Task: estimate the LDA result for a neutral indium-site vacancy (V_{In}) in Sc-Ir-In compound ScIr2In (#225) (supercell of 32 atoms) (remark: doubtful: the average over energy may be far from the value at the Fermi level itself, and can even change the other way).
Answer: DOS within ~0.4 eV of EF 0.328 states/eV per atom

Task: estimate the HSE12 result for the RaPo(001) surface (#225) (14.6 Å thick).
Answer: electron affinity (EA) 2.21 eV

Q: What does r2SCAN give for the YAsO(100) surface (#44) (7.8 Å thick)?
A: The work function Φ is 3.26 eV.

Q: What does r2SCAN give for Pd5ZnSe (palladium zinc selenide) (#123)?
A: The unit-cell edge length a is 3.956 Å and the c lattice constant is 6.995 Å.
In experiments on Pd5ZnSe (P4/mmm), a = 3.936, c = 6.913 Å (single crystal, 100 K, single-crystal synchrotron X-ray diffraction).

Q: What does HSE06 give for a (001) film of NbIr (about 10 Å thick, with Hf for the outermost Nb)?
A: The calculated energy band gap is 0.00 eV.

Q: What does PBEsol give for BaSiSe3 (#12) (remark: doubtful)?
A: The average electron effective mass is 0.71 m_e.

Task: estimate the SG4 result for a neutral magnesium-site vacancy (V_{Mg}) (4-fold site) in Sr-Mg-Sn compound SrMg2Sn2 (#129) (30 atoms per supercell, pure elements as reference) (remark: doubtful: it includes the strain energy of another functional's geometry).
Answer: formation energy 1.74 eV

Q: What does r2SCAN+SOC give for Sc3Sb2Te (P63/mmc)?
A: The DOS within ~0.4 eV of EF is 0.407 states/eV per atom.

Task: estimate the PBEsol result for palmierite-type Ba3Nb2O8 (#166).
Answer: ΔEf -3.01 eV/atom

Q: What does LDA give for manganese incorporated on the molybdenum sublattice (Mn_{Mo}) in Zr-Mo-Zn compound ZrMoZn4 (#216) (1 of 4 replaced)?
A: The DOS within ~0.4 eV of EF is 0.620 states/eV per atom, the spin polarization P close to the Fermi level is -14.58 % and the largest local spin magnetic moment μ_spin is 3.241 Bohr magnetons.

Q: What does PBEsol give for Ti3Se4 (titanium selenide) (#176)?
A: The DOS within ~0.4 eV of EF is 0.559 states/eV per atom.

Q: What does mBEEF give for a neutral Te vacancy (site 2 of 2) in Y6Sb2AsTe3 (P-1) (36-atom cell, from the pure elements) (remark: doubtful: it includes the strain energy of another functional's geometry)?
A: The formation energy is 3.79 eV.